Computed values

When the (001) face of orthorhombic CoWP (space group Pnma, orthorhombic) (10.0 Å slab) is calculated with DFT (r2SCAN), the density of states within about 0.2 eV of the Fermi level is 0.580 states/eV per atom.

When La substituting for Ca in CaHF (space group F-43m) (1 in 8) is calculated with DFT (r2SCAN), the net spin moment of the cell is 1 μB and the largest spin moment on one atom is 0.136 μB.

We ran HSE06@PBE on the (10-10) surface of wurtzite GaP (space group P63mc) (9.9 Å film) and found that its theoretical band gap is 2.1 eV. As measured, GaP (P63mc) has a band gap of 2.19 eV (nanostructure, film, 10 K, photoluminescence excitation).

We ran MS2 on LaYAl2O6 (space group R32) and found that its theoretical widest gap near the Fermi level is 4.950 eV and its theoretical gap between filled and empty levels is 4.950 eV.

We ran DFT (r2SCAN) on a neutral Si-on-Co antisite in fluorite-type CoSi2 (space group Fm-3m) (24-atom cell) and found that its density of states within about 0.4 eV of the Fermi level is 0.220 states/eV per atom.

We ran HSE06@PBE on the (010) face of monoclinic Li3Al2GaO6 (space group C2/m, monoclinic) (4.3 Å slab) and found that its ionization potential is 6.7 eV.

We ran DFT (LDA) on hafnon (hafnium silicate) and found that its volume is 10 Å³ per atom. As measured, it has a volume of 10.73 Å³/atom (diffraction).

When a neutral S vacancy (site 2 of 4) in NbW3S8 (space group Pmm2) (24-atom cell, from the pure elements) is calculated with DFT (r2SCAN) (remark: doubtful: it includes the strain energy of another functional's geometry), the formation energy is 2.5 eV.